PET-MAD-S 1.6 (machine-learned potential) gives a neutral Si vacancy defect (Vac_Si) (site 4 of 7) in orthorhombic Sn2GeSi7 (space group Imm2) (30-atom cell, from the pure elements) a ΔEf of 2.2 eV.
DFT (r2SCAN) gives ilmenite cadmium metatitanate(10-11) (space group R-3) (4.3 Å film) a computed min. direct gap of 3.003 eV. Experiment gives CdTiO3 (R-3) a band gap of 3.98 eV (film, 125.07 nm, UV-Vis transmission).
DFT (PBE) predicts that the (111) face of aluminium (Al) (14.0 Å film) has an average distance from each atom to its closest neighbor of 2.853 Å, a film thickness t from the outermost nuclear positions of 11.73 Å and a shortest interatomic distance d_min of 2.853 Å.
DFT (PBE) gives hexagonal ferrous telluride(10-10) (10.7 Å film) an average distance from each atom to its closest neighbor of 2.569 Å, a film thickness t from the outermost nuclear positions of 9.573 Å and a shortest interatomic distance d_min of 2.414 Å.
RPBE gives a neutral H interstitial (H_i) in rhombohedral scandium orthoaluminate (ScAlO3) (space group R3c) (70-atom cell) a total magnetization of the cell of 1 μ_B and a maximum spin magnetic moment on a single atom of 0.109 μ_B.
PBE+D3(BJ) predicts that a 2D form of rhombohedral MgSbSe3 (space group R-3) (2 layers) has an ionization energy of 5.9 eV.
DFT-LDA gives a neutral Cu vacancy defect (Vac_Cu) in tetragonal CoCu2Al3 (space group P4/mmm) (24-atom cell) a density of states within about 0.4 eV of the Fermi energy of 0.323 states/eV per atom, a degree of spin polarisation around EF of -2.47 %, a total magnetization of the cell of 2.149 μ_B and a maximum spin magnetic moment on a single atom of 0.585 μ_B.
DFT (PBEsol) predicts that orthorhombic SnSi(100) (space group Pmma) (8.5 Å film, hydrogen-capped) has an electron work function of 4.1 eV.
rigid-ion Morse (force field) gives rhombohedral MgZnO2 (space group R-3m) a V/N of 9 Å³/atom.
DFT (PBEsol) predicts that the (100) face of orthorhombic hafnium germanate (HfGeO4) (space group Cmmm) (6.5 Å film) has a computed energy band gap of 1.5 eV.
LAK gives Sn substituting for In in Ni4Al3In (space group Im-3m) (1 in 4) a density of states within about 0.4 eV of the Fermi energy of 0.454 states/eV per atom.
HSE06+D3(BJ) predicts that a neutral Ga vacancy defect (Vac_Ga) (site 2 of 2) in hexagonal Ga2AlN3 (space group P6_3mc) (48-atom cell) (remark: doubtful) has a computed maximum gap around the Fermi energy of 1.188 eV. In experiments on Ga2AlN3 (alloy, P63mc), the band gap is 4.09 eV (film, photoluminescence peak).
PBE+U predicts that trigonal CuZnO2(11-20) (space group P3m1) (9.6 Å film) has an electron work function of 5.7 eV.
r2SCAN+D3(BJ) gives Al substituting for Ge in C54 TiGe2 (space group Fddd) (1 in 24) a density of states within about 0.4 eV of the Fermi energy of 0.365 states/eV per atom.
PBE+D3(BJ) predicts that a 2D form of monoclinic Bi3SbTe6 (space group Cm) (2 layers) has an energy of cleavage of 0.5 J m⁻².
Stillinger-Weber (force field) gives rhombohedral Cd3HgZn4Se8 (space group R3m) a GH of 28.09 GPa, a Hill Young's modulus EH of 72.90 GPa, a single-crystal elastic constant C11 of 109.5 GPa, a single-crystal elastic constant C12 of 44.23 GPa, a single-crystal elastic constant C13 of 35.74 GPa and a single-crystal elastic constant C33 of 93.26 GPa.